DFT results

rVV10 predicts that triclinic C4H5N3O2 (space group P1) (remark: without LO-TO splitting) has a top optical phonon of 3154 cm⁻¹.
MACE-MPA-0 (machine-learned potential) gives tetragonal Co3Zn2 (space group P4/mmm) (remark: without LO-TO splitting) a top optical phonon of 251 cm⁻¹.
r2SCAN gives Rb4IrS4 (space group C2/m) (on the lattice of Cs4IrS4) a net moment of 0.33 μB per atom.
optB88-vdW predicts that orthorhombic Zr2Te (space group Cmcm) (+3% biaxial strain in the (010) plane) has a density of states within about 0.2 eV of the Fermi level of 0.779 states/eV per atom.
HSE06 predicts that AgZnGaS3 (space group Cm) (+2% biaxial strain in the (001) plane) has a calculated smallest direct gap of 1.884 eV.
PBEsol+D3(BJ) predicts that trigonal MgCd3STe3 (space group P3m1) (remark: doubtful: it includes the strain energy of another functional's geometry) has an energy of formation of -0.49 eV per atom.
MACE-MPA-0+D3(BJ) (machine-learned potential) gives CH4N2Se (space group P4/nmm) (at 0.5 GPa) (remark: doubtful: it relaxed to a cell whose proportions differ from the given one's by over 8%) a volume of 11.6 Å³ per atom.
HSE06 predicts that trigonal dimanganese nitride (Mn2N) (space group P-31m) (spins 120° order) has a calculated band gap of 0.00 eV.
PBEsol predicts that Ni3Au2AgGa2 (space group Amm2) has an energy of formation of -0.09 eV per atom.
PET-OMat-S (machine-learned potential) predicts that cubic HfFeCo4 (space group F-43m) has a longitudinal speed of sound in a polycrystal of 4.775 km/s, a transverse speed of sound in a polycrystal of 2.227 km/s and an elastic Debye temperature of 319.7 K.
PBEsol gives cubic YbPd2 (space group Fd-3m) (remark: doubtful: two programs disagree under PBEsol) an energy of formation of -0.71 eV per atom.
As measured, PdSe2 (distorted pyrite-type orthorhombic, Pbca) at ambient pressure has a density of 6.77 g/cm³. r2SCAN predicts that PdSe2 (space group Pa-3) (at 15 GPa) has a lattice constant a of 5.988 Å, a density of 8.178 g/cm³, a mean distance to the nearest neighbour of 2.421 Å, a shortest distance from Pd to its first shell of neighbours of 2.503 Å, a longest distance from Pd to its first shell of neighbours of 2.503 Å and a change in volume of -11.47 %.
PBEsol gives cubic CePt4In (space group F-43m) (+2% biaxial strain in the (001) plane) a volume of 18.4 Å³ per atom.
MACE-MPA-0 (machine-learned potential) gives monoclinic Ni5Co2Ag4 (space group Cm) a shear modulus (Hill average) of 48.77 GPa, a Young's modulus (Hill average) of 130.1 GPa, a Poisson's ratio (Hill average) of 0.333, a longitudinal speed of sound in a polycrystal of 4.561 km/s, a transverse speed of sound in a polycrystal of 2.280 km/s and an elastic Debye temperature of 319.3 K.
PBEsol gives hexagonal Zr4C2PSe (space group P-6m2) an elastic constant C33 of 336.5 GPa, an elastic constant C44 of 149.7 GPa, a Poisson's ratio (Hill average) of 0.222, a longitudinal speed of sound in a polycrystal of 7.118 km/s, a transverse speed of sound in a polycrystal of 4.256 km/s and an elastic Debye temperature of 560.3 K.
r2SCAN gives triclinic Ag2CdZn3Ga2S8 (space group P1) a longest distance from Cd to its first shell of neighbours of 2.541 Å.
rev-vdW-DF2 gives orthorhombic BTe (space group Fmm2) (+1.12% shear strain between [010] and [100]) (remark: doubtful) a hole mass (harmonic mean over directions) of 0.285 m_e.
LDA predicts that In2Bi (space group Fm-3m) (remark: doubtful) has a mean Fermi velocity of 5.279 10⁵ m/s.
HSE06 gives tetragonal Ni2CuSb (space group P4/mmm) a density of states within about 0.2 eV of the Fermi level of 0.396 states/eV per atom.
HSE06 predicts that hexagonal KPbGeO3F (space group P-6m2) has a volume of 19.8 Å³ per atom.
PET-OMat-S (machine-learned potential) predicts that trigonal Cd2ZnS2Te (space group P3m1) (+0.75% uniaxial strain along [1-100]) has a volume of 27.3 Å³ per atom.
SevenNet-0 (machine-learned potential) gives Ba2HfOS3 (space group Immm) a shear modulus (Hill average) of 31.07 GPa, a Young's modulus (Hill average) of 80.44 GPa, a Poisson's ratio (Hill average) of 0.294, a longitudinal speed of sound in a polycrystal of 4.408 km/s, a transverse speed of sound in a polycrystal of 2.379 km/s and an elastic Debye temperature of 272.5 K.
r2SCAN gives cubic ZrIrCo4 (space group F-43m) a lowest optical phonon at the zone centre (negative if imaginary) of 115.5 cm⁻¹.
MVS gives Hf2Sn3Te10 (space group P-3m1) (-2% biaxial strain in the (0001) plane) a density of states within about 0.4 eV of the Fermi level of 0.146 states/eV per atom.
SevenNet-0 (machine-learned potential) gives rhombohedral CaCuF6 (space group R-3) a lowest optical phonon at the zone centre (negative if imaginary) of 91.61 cm⁻¹.
PBEsol+D3 predicts that trigonal GaAlNBi (space group P3m1) (remark: doubtful) has a mean Fermi velocity of 8.145 10⁵ m/s.
r²SCAN+rVV10 predicts that hexagonal Zr4GeC2Se (space group P-6m2) has a volume of 16.4 Å³ per atom.
HSE06 predicts that α-PbO2 (space group Pbcn) (at 8 GPa) has a calculated smallest direct gap of 0.552 eV.
M06-SX predicts that K3Ba6SbP2O3 (space group C2/m) has a calculated band gap of 1.14 eV.
Experimentally, TaNi3 (P21/m) has a = 4.532, b = 5.125, c = 8.632 Å (quoted cell, on the paper's own axes). r2SCAN predicts that monoclinic TaNi3 has a lattice constant a of 4.502 Å, a lattice constant b of 5.078 Å, a lattice constant c of 8.570 Å, a density of 12.32 g/cm³, a mean distance to the nearest neighbour of 2.526 Å and a β of the conventional cell of 100.8 °.
SevenNet-0 (machine-learned potential) gives EuAgSF (space group P4/nmm) a bulk modulus of 64 GPa.
MACE-MPA-0 (machine-learned potential) predicts that stannite Cu2CdSiTe4 (space group I-42m) has a volume of 29.1 Å³ per atom.